orthorhombic Ir₂ZrSi (Cmcm, #63) by DFT-r2SCAN => volume 15.5 Å³ per atom
tetragonal Ac₄NiGa₃O₁₂ (I4/mmm, #139) by r²SCAN+U => volume 12.2 Å³ per atom
hexagonal LaPt₄Al₆ (P-6m2, #187) by DFT-r2SCAN => volume 17.0 Å³ per atom
Ca5Al2Sn (I4/mcm) by DFT-r2SCAN => volume 31.2 Å³ per atom
monoclinic C₅H₅NS (P2₁/c, #14) by r²SCAN+rVV10 => volume 10.2 Å³ per atom; vs experiment: volume = 10.77 Å³/atom (223 K, diffraction)
orthorhombic Rb₂ZnTe₂ (Ibam, #72) by r²SCAN+rVV10 => volume 38.0 Å³ per atom
La2Pt6GeB (I4mm) by DFT-r2SCAN => volume 18.2 Å³ per atom
rhombohedral Li₄Pa₃Se₈ (R-3m, #166) by r²SCAN+rVV10 => volume 26.6 Å³ per atom